First-principles data

Formula, Space group, System, Theory, Volume [Å³/atom], measured
Ge₅Si₇, #156, -0.5% isotropic strain within the (10-10) plane, GFN1-xTB (tight binding), 22.8, -
WMo₃O₁₂, #6, -, DFT (LDA), 11.9, -
Cd₃ZnTe₄, #8, -, DFT-PBE, 34.2, -
TaW₂Mo, #10, -, DFT-PBEsol, 16.0, -
PbSiCl6, C2, -2.4% uniaxial strain along [100], MACE-MPA-0+D3(BJ) (machine-learned potential), 28.9, -
trigonal tellurium, #152, -, PBE+D3, 33.1, volume 34.00 Å³/atom (diffraction)
GeHg₂SnO₅, #156, -, PBE+D3(BJ), 14.8, -
Co₃Pt₂Si₁₀, #139, -, DFT-PBEsol, 13.7, -